Calculated properties

Task: estimate the r2SCAN0 result for rock-salt GaN [Fm-3m] (+2% [001] uniaxial strain).
Answer: calculated minimum direct band gap 4.928 eV
Experimentally, unstrained GaN (2H, P63mc) has a band gap of 3.4 eV.

Q: What does DD-RSH-CAM give for ordered Sn$_{0.5}$Si$_{0.5}$O$_2$ [I-4] (at 5 gigapascals)?
A: The calculated minimum direct band gap is 7.521 eV.

Q: What does HSE give for ZnPb$_3$O$_4$ [Pmm2]?
A: The calculated minimum direct band gap is 3.180 eV and the directionally averaged hole effective mass (harmonic mean) is 1.314 m0.

Task: estimate the DFT-LDA result for Ca$_2$Y$_2$AgAuTe$_6$ [Amm2] (-1% biaxial strain parallel to (001)).
Answer: calculated minimum direct band gap 0.670 eV

Q: What does B3LYP+SOC give for BaAl2O4 [P6322] (-0.75% uniaxial strain along [1-100])?
A: The calculated minimum direct band gap is 6.043 eV, the elastic strain energy is 0.318 meV per atom and the uniaxial normal stress (compression negative) is -0.891 GPa.
In the lab, unstrained BaAl2O4 (P63) shows a band gap of 5.8 eV (approximate).

Q: What does HLE17 give for RbTlS [P3m1]?
A: The calculated minimum direct band gap is 2.351 eV.

Task: estimate the r2SCAN50 result for Mg2LaNbO6 [R3].
Answer: calculated minimum direct band gap 8.647 eV

Task: estimate the r2SCAN+rVV10 result for 2H delafossite AgAlO$_2$ ([11-20], [0001] shear strain component = +1.12%).
Answer: calculated minimum direct band gap 2.994 eV

Q: What does sX-LDA give for Na$_2$LiN$_9$ [C2/m]?
A: The calculated minimum direct band gap is 4.923 eV.

Task: estimate the r2SCANh result for KAgTe [P6$_3$/mmc].
Answer: calculated minimum direct band gap 1.369 eV

Task: estimate the r²SCAN result for ordered AgIn$_{0.5}$Ga$_{0.5}$Se$_{0.5}$Te$_{1.5}$ [P1] (at 2 gigapascals).
Answer: calculated minimum direct band gap 0.734 eV

Task: estimate the HSE result for CaIn$_2$S$_3$O [Cm] (at the lattice parameters of CaBi$_2$S$_3$O).
Answer: calculated minimum direct band gap 2.325 eV

Q: What does HSE12 give for ordered In$_{0.2}$Sc$_{0.2}$Al$_{0.6}$N [R3m] (+2.4% uniaxial deformation along [0001], cell otherwise fixed)?
A: The calculated minimum direct band gap is 2.927 eV, the elastic strain energy is 8.317 meV per atom and the uniaxial normal stress (compression negative) is 9.059 GPa.

Q: What does revPBE0 give for Cs2NaInF6 [Fm-3m]?
A: The calculated minimum direct band gap is 8.509 eV.

Q: What does M05-2X give for ordered In$_{0.25}$Al$_{0.75}$P$_{0.75}$Sb$_{0.25}$ [Amm2] (at the lattice parameters of GaAl$_3$P$_3$Sb)?
A: The calculated minimum direct band gap is 2.696 eV.

Q: What does r²SCAN give for ordered Mg$_{0.2}$Cd$_{0.8}$Se [R3m] ((0001)-plane biaxial strain: +2.4%, cell clamped out of plane)?
A: The calculated minimum direct band gap is 1.197 eV.

Q: What does HSE03 give for SbSAt [P2$_1$/m]?
A: The calculated minimum direct band gap is 1.831 eV and the directionally averaged hole effective mass (harmonic mean) is 1.389 m0.

Task: estimate the r²SCAN result for CsMg4PAs2 [P4/mmm].
Answer: calculated minimum direct band gap 1.744 eV

Q: What does HSE give for Rb$_2$NaAuO [P4/mmm] (at the lattice parameters of K$_2$NaAuO)?
A: The calculated minimum direct band gap is 1.547 eV.

Task: estimate the DD-r2SCANH result for ordered In$_{0.25}$Ga$_{0.25}$Al$_{0.5}$P [P-42m] (+1.6% [001] uniaxial strain).
Answer: calculated minimum direct band gap 2.334 eV

Q: What does evGW0@r2SCAN give for ordered AgGaSe$_{0.5}$S$_{0.5}$Te [C2] (+0.5% biaxial strain parallel to (001))?
A: The calculated minimum direct band gap is 1.416 eV.

Q: What does DD-PBE0 give for GaSBr [C2/m]?
A: The calculated minimum direct band gap is 4.294 eV.

Q: What does HSE give for CuAu-ordered CuInS$_2$ [P-4m2]?
A: The calculated minimum direct band gap is 1.159 eV.
Experiment gives CuInS2 (chalcopyrite, I-42d) a band gap of 1.54 eV.

Task: estimate the HSEsol result for OII-HfO$_2$.
Answer: calculated minimum direct band gap 4.887 eV
As measured, HfO2 (monoclinic, P21/c) has a smallest direct gap of 5.61 eV (powder, 300 K, diffuse reflectance).